First-principles data

Ca1 Cd1 S3 Sr1 (#15) by r2SCAN → E_f -1.86 eV atom⁻¹
1T-VTe2 (P-3m1) by PBEsol+SOC → DOS within ~0.4 eV of E_F 0.884 states/eV per atom, largest atomic spin magnetic moment 1.204 Bohr magnetons, max. abs. orbital moment on a single atom 0.013 Bohr magnetons
In1 N4 P1 Zn2 (#31) by PET-OMat-S (machine-learned potential) → modulus of rigidity (Hill average) 82.25 GPa, aggregate Young's modulus Y (VRH) 209.4 GPa, Poisson's ratio (Voigt–Reuss–Hill average) 0.273, longitudinal sound velocity v_l (polycrystalline) 6.730 km/s, shear sound speed (polycrystalline) 3.762 km/s, θ_D^el 546.5 K
Ge2 Si3 Sn1 (#119), -3.6% uniaxial strain along [001], other dimensions held by PET-MAD-S 1.6 (machine-learned potential) → lowest zone-centre optic mode frequency (negative when imaginary) 65.67 cm⁻¹
S2 Se1 Sn2 Te1 (#156), +1% uniaxial strain along [1-100] by rVV10 → volume per atom 26.7 Å³ per atom
Cd4 Mg1 S2 Te3 (#8) by PET-OMat-S (machine-learned potential) → E_f -0.62 eV atom⁻¹
Ba1 N2 Zr1 (#129) by HSE06 → computed E_g^dir 2.073 eV; vs measured: smallest direct gap = 1.99 eV (298 K, diffuse reflectance)
Ca4 Ga4 O13 Sc2 (#121) by PBEsol → E_f -2.61 eV atom⁻¹
WC-type hafnium monosulfide (#187) by r2SCAN → a 3.394 Å, unit cell dimension c 3.433 Å, ρ_calc 10.21 g cm⁻³, mean nearest-neighbour distance 2.605 Å, average distance between Hf and its 6 nearest neighbours 2.605 Å; vs measured: a = 3.375, c = 3.435 Å (hexagonal)
Ag2 Ni1 Ru1 (#225) by PBEsol → E_f 0.65 eV atom⁻¹
Mn6 Mo1 Pt3 W2 (#12) by MACE-MPA-0 (machine-learned potential) → modulus of rigidity (Hill average) 91.80 GPa, aggregate Young's modulus Y (VRH) 235.2 GPa, ω_max(Γ) of the simulation cell 248.1 cm⁻¹, mixing energy relative to MoMn₂Pt and WMn₂Pt in the P4/mmm structure 3.310 meV per atom, Poisson's ratio (Voigt–Reuss–Hill average) 0.281, longitudinal sound velocity v_l (polycrystalline) 4.694 km/s
B20 PtAl (#198) by r2SCAN → volume per atom 14.5 Å³ per atom
Cu3N (Pm-3m), +2.4% biaxial strain in the (110) plane by MACE-MPA-0 (machine-learned potential) → volume per atom 14.2 Å³ per atom; vs measured: unstrained Cu3N (Pm-3m): volume = 13.87 Å³/atom (diffraction)
Cu2 Ta1 Ti1 (#10) by HSE06 → computed band gap E_g 0.00 eV
B8 Ca1 Nb2 Zr1 (#71) by HSE06 → DOS within ~0.4 eV of E_F 0.137 states/eV per atom
MgTe (magnesium telluride) (#136), at 0.5 GPa by r2SCAN → volume per atom 34.7 Å³ per atom; vs measured: MgTe (P63mc) at ambient pressure: volume = 32.42 Å³/atom (diffraction)
Hg1 Na2 S2 (#139) by PBEsol (remark: doubtful) → hole conductivity effective mass (directional harmonic mean) 1.123 m0
Au1 F6 Pd1 Rb2 (#225) by HSE06 → volume per atom 17.2 Å³ per atom
Ba2CaB2SeS5 (Cm) by HSE06 → E_f -1.49 eV atom⁻¹
Co1 Fe1 Ga1 Hf1 (#216) by mBEEF → computed band gap E_g 0.31 eV
La2 Sc1 Zn1 (#99) by PET-OMat-S (machine-learned potential) → lowest zone-centre optic mode frequency (negative when imaginary) 62.96 cm⁻¹
La3CuSnSe7 (P63), -1.5% uniaxial strain along [11-20] by HSE06 → computed E_g^dir 2.245 eV
C1 Hf1 N1 Ti1 (#109), on the lattice of HfZrCN by HSE06 → computed band gap E_g 0.00 eV
Ni1 Pd3 W1 (#8) by PBEsol → bulk elastic modulus 245 GPa